Computed values

formula  space group  case  measured  theory  remark  result
A15 SnTa3  -  -0.5% uniaxial strain along [111]  -  r²SCAN-L  -  density of states within about 0.2 eV of the Fermi level 1.171 states/eV per atom
MoW2S5Te  Cm, monoclinic  -  -  GFN1-xTB (tight binding)  without LO-TO splitting  highest zone-center phonon frequency 423 cm-1
Sr2BN2Cl  R-3m, rhombohedral  -  -  PBEsol  -  bulk modulus 51 GPa
Ga3GeCN3  Pm, monoclinic  at 3 GPa  -  r2SCAN  -  lattice constant a 5.190 Å; lattice constant b 3.179 Å; lattice constant c 5.503 Å; density 6.142 g/cm³; mean distance to the nearest neighbour 1.923 Å; shortest distance from N to its first shell of neighbours 1.895 Å
lanthanum aluminum oxide La3AlO  Pm-3m, cubic  +3.38% shear strain between [110] and [001]  -  sX-LDA  -  computed band gap 0.00 eV
SnSc4O2Se  P-6m2, hexagonal  -  -  PBEsol  -  volume 15.5 Å³/atom
Y3Fe2Zn  P4/mmm  -  -  PET-OMat-S (machine-learned potential)  -  lowest optical phonon at the zone centre (negative if imaginary) 51.87 cm⁻¹
GeS  P213  -  GeS (Pnma): volume 20.54 Å³/atom (diffraction)  PET-MAD-S 1.6 (machine-learned potential)  -  volume 23.1 Å³/atom
yttrium thallium sulfide YTlS2  C2/m, monoclinic  -  -  PET-OMAD-S (machine-learned potential)  -  shear modulus (Hill average) 27.64 GPa; Young's modulus (Hill average) 70.02 GPa; highest zone-centre vibration of the computed cell 264.8 cm⁻¹; Poisson's ratio (Hill average) 0.267; longitudinal speed of sound in a polycrystal 3.829 km/s; transverse speed of sound in a polycrystal 2.159 km/s
cesium rubidium selenide CsRbSe  P4/nmm, tetragonal  -  -  r²SCAN+rVV10  -  computed smallest direct gap 2.205 eV
chalcopyrite zinc silicon nitride  -  -2% biaxial strain in the (110) plane  -  PBEsol  -  computed smallest direct gap 3.230 eV
In2PSb  R3m  -  -  PET-OMAD-S+D3(BJ) (machine-learned potential)  -  volume 28.8 Å³/atom
SrZrP2O8  C2/m  -  -  r²SCAN+D3(BJ)  -  lowest optical phonon at the zone centre (negative if imaginary) -44.73 cm⁻¹; mean electronic relative permittivity 2.920; long-wavelength refractive index (mean over directions) 1.709
lithium telluride Li3Te  Pm-3m, cubic  on the lattice of Ag3Te  -  r2SCAN  -  electron-phonon coupling constant λ 0.244; electrons' mean free path at 300 K 11.76 nm
ordered PdAl0.5Ga0.5  P4/mmm, tetragonal  -  -  r²SCAN+rVV10  doubtful  energy of mixing from PdAl and PdGa in the Pm-3m structure 4.980 meV/atom
CsCl-type GaCo  -  +6.75% shear strain between [001] and [110]  -  r2SCAN  without LO-TO splitting  highest zone-center phonon frequency 290 cm-1
Ag4Zn2Al  Cmmm  -  -  r²SCAN+SOC  doubtful  density of states within about 0.2 eV of the Fermi level 0.318 states/eV per atom
YSbO3  R3m, rhombohedral  -  -  PBEsol  -  mean electron effective mass 0.69 m_e
copper gallium germanide Cu6GaGe  P-6m2, hexagonal  on the lattice of Cu6SnGe  -  HSE06  -  computed band gap 0.00 eV
ScPd2Cu  P4/mmm  -  -  LDA  -  density of states within about 0.2 eV of the Fermi level 0.378 states/eV per atom; mean Fermi velocity 2.416 10⁵ m/s
gamma-titanium aluminide  -  -  -  AM05  -  volume 15.8 Å³/atom
Au2MgGeS2Se2  C2, monoclinic  -  -  PBEsol  -  computed smallest direct gap 0.864 eV
zirconium titanium lead sulfide ZrTiPbS2  Cmcm, orthorhombic  -  -  PBEsol+SOC  -  computed band gap 0.00 eV
SrAg5Cd intermetallic  I-4m2, tetragonal  -  -  r2SCAN  -  phonon-limited resistivity at 300 K 11.7 μΩ cm
KIn2  Imma  -  -  HSE06  -  volume 32.4 Å³/atom
rubidium lutetium bismuth sulfide Rb2LuBiS4  P2/m, monoclinic  at 4 GPa  -  r2SCAN  -  lowest optical phonon at the zone centre (negative if imaginary) 56.64 cm⁻¹
Be2Si2P3Sb  C2, monoclinic  -  -  PBEsol+D3(BJ)  -  mean electron effective mass 0.27 m_e
Ga4BiSb3  I4mm  -  -  r²SCAN+D3(BJ)  doubtful: it relaxed to a cell whose proportions differ from the given one's by over 8%  formation energy 0.05 eV/atom
NaPbIrH6  P3m1  -  -  rMGGAC  -  hole mass (harmonic mean over directions) 1.248 m_e
B2NP  P-4m2, tetragonal  +2% biaxial strain in the (001) plane  -  r2SCAN  without LO-TO splitting  highest zone-center phonon frequency 904 cm-1
SrCaAg3In intermetallic  Cm, monoclinic  -  -  PBEsol  -  computed band gap 0.00 eV
Ti3Pd5  P4/mmm  -0.8% biaxial strain in the (110) plane  -  PBEsol  -  lowest optical phonon at the zone centre (negative if imaginary) 64.50 cm⁻¹